First-principles data

At the LDA level, a (010)-oriented surface of Ge1 Si1 Ti1 (Fdd2) (4.3 Å thick) shows a density of states N(E) averaged over approximately EF ± 0.2 eV of 0.780 states/eV per atom.
Measurements on Co1 Ti1 (Pm-3m) find a = 2.986 Å (CsCl type). At the PBEsol level, Co1 Ti1 (Pm-3m) shows an a-axis length of 2.936 angstrom.
According to PBE, a (010)-oriented surface of orthorhombic PtSi (3.6 Å thick) (remark: doubtful) has a density of states N(E) averaged over approximately EF ± 0.4 eV of 0.539 states/eV per atom.
At the MACE-MPA-0 (machine-learned potential) level, Bi1 Se2 Y1 (P4/mmm) shows a mixing enthalpy with respect to Fm-3m BiSe and Fm-3m YSe of 103.9 meV atom⁻¹.
At the PBEsol level, HfTi2N3 (Immm) shows an a-axis length of 3.056 angstrom, a cell length b of 4.321 angstrom, a lattice constant c of 9.162 angstrom, a ρ of 8.682 g/cm^3, a nearest-neighbor distance averaged over all atoms of 2.125 angstrom and a minimum atomic pair distance r_min of 2.107 angstrom.
At the PBEsol0 level, the Va(Cl)[0] defect (1-fold site) in Cl5 K1 Sn2 (Fmmm) (supercell size: 32 atoms) shows a calculated maximum gap around the Fermi energy of 1.967 eV, a calculated HOMO-LUMO gap of 1.871 eV, a total spin magnetic moment of the cell of 1 Bohr magnetons and a largest local magnetic moment (spin contribution) of 0.376 Bohr magnetons.
According to PBE, a (001)-oriented surface of Cl2 Hg3 O2 (P2_1/c) (12.8 Å thick) (remark: doubtful: the cells may differ in a second way, such as a distortion that only some of them made, so their differences needn't come from the stated change) has a nearest-neighbor distance averaged over all atoms of 2.183 angstrom, a film thickness (nucleus to nucleus) of 16.90 angstrom and a minimum atomic pair distance r_min of 1.996 angstrom.
At the PBE level, Ir1 Ru3 (Imm2) shows a density of states N(E) averaged over approximately EF ± 0.2 eV of 0.786 states/eV per atom and a mean Fermi velocity ⟨vF⟩ of 6.128 10⁵ m/s.
At the PET-OMat-S (machine-learned potential) level, the Sb(Cr)[0] defect in CuAl2-type CrSb2 (supercell size: 24 atoms, chemical potential limit: Cr-rich) shows a ΔEf of 1.91 eV.
According to PBE+D3(BJ), a sheet of Hf2SSeTe2 (Pm) (2 layers) has a cleaving energy of 0.46 J/m^2.
At the rev-vdW-DF2 level, a (001)-oriented surface of η-AuSn4 (Ccce) (6.7 Å thick) shows a vacuum work function of 4.19 eV.
At the r2SCAN level, the Va(Ga)[0] defect in Al1 Ga1 O3 (R32) (40-atom simulation cell, with respect to the elemental phases) shows a ΔEf of 9.44 eV.
Measurements on Ba2 O6 Ti1 Zr1 (alloy, Pm-3m) find a band gap of 3.3 eV (diffuse reflectance). At the optB88-vdW+U level, Ba2 O6 Ti1 Zr1 (P4/mmm) shows a calculated bandgap of 2.57 eV.
At the PBEsol level, Mg1 O2 Sn1 (P2_1/m) shows a heat of formation of -1.86 eV atom⁻¹.
According to PBEsol, the N(i)[0] defect in Ge3 N8 Si3 (R3) (28-atom simulation cell, with respect to the elemental phases) (remark: doubtful) has a ΔEf of 3.49 eV.
At the PBEsol level, Hf1 N4 V1 Zr2 (Cmmm) shows a net spin moment of 0.13 μB/atom.
According to SevenNet-0 (machine-learned potential), Ge1 Pt2 Si1 (P2_1/m) (remark: without LO-TO splitting) has a maximum zone-center phonon frequency (no LO-TO splitting) of 343 cm-1.
According to r²SCAN+D3(BJ)-ATM, the Ga(Si) defect (next to 1 Hf, 2 Si, 4 Ti and 2 Zr) in Hf1 Si4 Ti2 Zr1 (P-1) (sublattice concentration 1/16) (remark: doubtful: it includes the strain energy of another functional's geometry) has a ΔE_sub of 0.45 eV.
According to r2SCAN, a neutral Pb-on-As antisite (8-fold site) in Mg4PbP2As2 (P4/mmm) (36-atom cell) has an average outward relaxation of the first-neighbor shell around the defect of 0.095 angstrom and a largest displacement of a host atom of 0.477 angstrom.
At the PBEsol level, the (10-10) surface of MgCdZnTe3 (P63mc) (7.7 Å film) shows a nearest-neighbor distance averaged over all atoms of 2.675 angstrom, a film thickness (nucleus to nucleus) of 5.906 angstrom and a minimum atomic pair distance r_min of 2.527 angstrom.
Experimentally, B4 Cr1 (Immm) has a volume of 7.45 Å³/atom (diffraction). At the SevenNet-0 (machine-learned potential) level, B4 Cr1 (Immm) shows a V/N of 7.4 Å³/atom.
According to LDA, a (100)-oriented surface of Ir1 O4 Ti1 (Cmmm) (9.5 Å thick) has a density of states N(E) averaged over approximately EF ± 0.2 eV of 0.609 states/eV per atom.
According to PBE, the (100) surface of Fe5Ni (Cmmm) (4.0 Å film) has a vacuum work function of 4.66 eV.
At the PBE level, a (110)-oriented surface of Mg3 O4 Zn1 (P4/mmm) (6.4 Å thick) shows an IP of 4.85 eV.
According to LDA, Be1 Cu1 Ir1 Li1 (F-43m) has a density of states N(E) averaged over approximately EF ± 0.4 eV of 0.260 states/eV per atom.
According to PBEsol, a (100)-oriented surface of Hf1 O6 Sr2 Zr1 (I4/m) (11.5 Å thick) has a nearest-neighbor distance averaged over all atoms of 2.113 angstrom, a film thickness (nucleus to nucleus) of 10.52 angstrom and a minimum atomic pair distance r_min of 1.926 angstrom.
At the PW91 level, the Al(Sc)[0] defect in Al1 N3 Sc2 (Immm) (30-atom simulation cell, with respect to the elemental phases) (remark: doubtful: it includes the strain energy of another functional's geometry) shows a ΔEf of 1.72 eV.
According to PET-OMAD-S+D3(BJ) (machine-learned potential), the Cd(In) defect (site 1 of 2) in In3 N7 Sc4 (C2/m) (sublattice concentration 1/6) has a ΔE_sub of 1.34 eV.
According to r2SCAN, a (100)-oriented surface of O'3-NaNiO2 (7.5 Å thick) has a net spin moment of 0.25 μB/atom.
According to r2SCAN, a (001)-oriented surface of Cr1 Si1 (P2_13) (4.5 Å thick) (remark: doubtful) has a density of states N(E) averaged over approximately EF ± 0.2 eV of 0.473 states/eV per atom.
At the PBEsol level, the O(i)[0] defect in Al1 Mg14 Zn1 (Amm2) (supercell size: 32 atoms) shows a density of states N(E) averaged over approximately EF ± 0.4 eV of 0.385 states/eV per atom.
At the WC level, a neutral N vacancy (site 9 of 16) in Si2GeN4 (P1) (28-atom cell) (remark: doubtful) shows a total spin magnetic moment of the cell of 0.499 Bohr magnetons and a largest local magnetic moment (spin contribution) of 0.138 Bohr magnetons.